Computed values

We ran r2SCAN meta-GGA on TaWC2 (P-6m2, No. 187) and found that its current spin polarization (I_maj − I_min)/(I_maj + I_min) is -1 %, its minimum plasma energy ħω_p over all directions is 2.95 eV, its largest principal plasma frequency is 5.15 eV, its ρλ is 11.3 10⁻¹⁶ Ω m², its ρλ along the best axis is 9.1 10⁻¹⁶ Ω m² and its resistivity–mean free path product along the least favorable axis is 22.2 10⁻¹⁶ Ω m².
When a (210) slab of Zn2Sn2As3P (C2, No. 5) is calculated with r2SCAN+rVV10, the E_surf is 0.9 J/m².
When Pb2TiPoO6 (C2/m) is calculated with HSE06 hybrid DFT, the heat of formation is -1.6 eV atom⁻¹.
We ran phonons alone in r2SCAN, at 300 K on ScTi2Ru3 (P4/mmm, No. 123) (spin-orbit: if heavy) and found that its r2SCAN electron-phonon resistivity at 300 K, SOC-corrected where applicable is 4.85 μΩ·cm and its conduction-electron mean free path at 300 K calculated with r2SCAN plus any correction for spin-orbit interaction is 30.0 nm.
We ran G₀W₀@r2SCAN on HfPo (P4/nmm, No. 129) (start: r²SCAN) and found that its G0W0 quasiparticle lifetime of electrons 2 eV above the Fermi level is 3.4 fs, its mean free path for inelastic scattering of 2 eV electrons at the G0W0 level is 1.3 nm, its hot-hole lifetime at 2 eV (G0W0) is 5.1 fs, its inelastic mean free path (IMFP) of 2 eV holes from G₀W₀ is 1.5 nm and its mean free path for inelastic scattering of 5 eV electrons at the G0W0 level is 0.8 nm.
We ran r2SCAN meta-GGA on the (101) surface of Sr4Al6WO16 (I-4) (remark: may be polar) and found that its E_surf is 1.3 J/m².
When Zn4Sb2Te3 (P-4, No. 81) is calculated with r2SCAN+rVV10, the V/N is 30 Å^3/atom.
We ran r2SCAN+rVV10 on SeO2 (P212121) and found that its density is 4.26 g/cc and its E_coh per atom is 3.53 eV atom⁻¹. In the lab, SeO2 (selenolite, tetragonal, P42/mbc) shows a density of 4.161 g/cm³ (299 K, X-ray diffraction).
When alpha-strontium bromide is calculated with r2SCAN meta-GGA, the density is 4.21 g/cc, the ΔE vs. competing phases is -830 meV per atom and the E_coh per atom is 3.90 eV atom⁻¹. Experiment gives SrBr2 (P4/n) a density of 4.2 g/cm³ (297 K) and a cohesive energy of 263.6 kcal/mol, or 3.81 eV per atom.
When the (110) surface of Y10AuP5S4 (P4/mmm) is calculated with r2SCAN meta-GGA, the work function Φ is 2.9 eV.
We ran r2SCAN meta-GGA on barium selenite (BaSeO3) (R3m, No. 160) and found that its net magnetization is 0.0 μ_B/atom.
When the (111) surface of PbSiF6 (C2/c) is calculated with r2SCAN+rVV10, the E_surf is 0.3 J/m².
When In4S3 (Pnnm, No. 58) is calculated with r2SCAN meta-GGA, the net magnetization is 0.0 μ_B/atom.
When copper(I) vanadate (Cu3VO4) (I-42m, No. 121) is calculated with an independent-particle absorption spectrum (r2SCAN+U), the theoretical maximum solar cell efficiency for a film 100 nm thick is 15.7 %.
We ran r2SCAN meta-GGA on Sc5O7 (C2/m) and found that its V/N is 11 Å^3/atom.
When Cs2HgCd2Te3S (C2, No. 5) (no spin) is calculated with r2SCAN meta-GGA, the V/N is 38 Å^3/atom.
We ran r2SCAN+rVV10 on Mg2Cu (Fddd) and found that its V/N is 18 Å^3/atom. Experiment gives it a volume of 18.22 Å³/atom (diffraction).
We ran AMSET without the carriers' screening of phonons (r2SCAN's bands fitted to HSE06's, with spin-orbit coupling) on potassium auride oxide (K3AuO) (Pm-3m, No. 221) (temperature: 900, bands: hse06, carriers: holes, doping: 19) and found that its Seebeck coefficient calculated with AMSET at 900 K and a hole concentration of 10¹⁹ cm⁻³ is 700 μV/K, its p-type PF_max (AMSET, 900 K) is 5.1 μW/(cm K²), its doping-optimised p-type AMSET power factor along the most favourable axis at 900 K is 5.1 μW/(cm K²), its ratio of the maximum p-type power factor along the best axis to the worst-axis power factor at the same carrier concentration (AMSET, 900 K) is 1.0 and its dimensionless figure of merit at 900 K, optimized over hole concentration, for an assumed phonon thermal conductivity is 0.43.
We ran r2SCAN+rVV10 on CaIn2Te3 (P-3m1) and found that its V/N is 31 Å^3/atom.
When chalcopyrite zinc silicon nitride is calculated with r2SCAN meta-GGA, the density is 4.93 g/cc, the ΔE vs. competing phases is 7 meV per atom and the E_coh per atom is 4.89 eV atom⁻¹.
When Ba4YBi2SbO12 (P4/mmm, No. 123) is calculated with r2SCAN meta-GGA, the heat of formation is -2.5 eV atom⁻¹.
We ran r2SCAN meta-GGA on Y3InTe6 (C2/m, No. 12) and found that its V/N is 35 Å^3/atom.
When a (3-1-21) slab of TiNb3O6 (R-3, No. 148) is calculated with r2SCAN meta-GGA, the E_surf is 1.1 J/m².
When a (112) slab of Sc3TcC4 (Immm, No. 71) is calculated with r2SCAN meta-GGA, the work function Φ is 3.5 eV.
When Cs3NiO2(O2) (P-1, No. 2) is calculated with r2SCAN+U, the shear elastic modulus is 9 GPa and the modulus of elasticity is 23 GPa.
When Zr6N5 (C2/m, No. 12) is calculated with r2SCAN meta-GGA, the heat of formation is -1.8 eV atom⁻¹.
When the (100) surface of ZnMnS2 (P-4m2) is calculated with r2SCAN meta-GGA, the E_surf is 0.6 J/m².
We ran r2SCAN meta-GGA on NaPt2Si2 (I4/mmm, No. 139) and found that its V/N is 17 Å^3/atom.
When MgTi2Ge2O9 (C2/c, No. 15) (temperature: 300) is calculated with HSE06 hybrid DFT, the HSE06 κph(300 K) along the crystallographic c axis from the Peierls–Boltzmann equation is 7.98 W/(m K).
We ran r2SCAN meta-GGA on Cs2NiAs2 (Cmcm) and found that its net magnetization is 0.0 μ_B/atom.
When ScZr2 (R-3m, No. 166) is calculated with r2SCAN meta-GGA, the heat of formation is 0.0 eV atom⁻¹.
We ran r2SCAN meta-GGA on Sc2AsS (R-3m, No. 166) and found that its heat of formation is -1.9 eV atom⁻¹.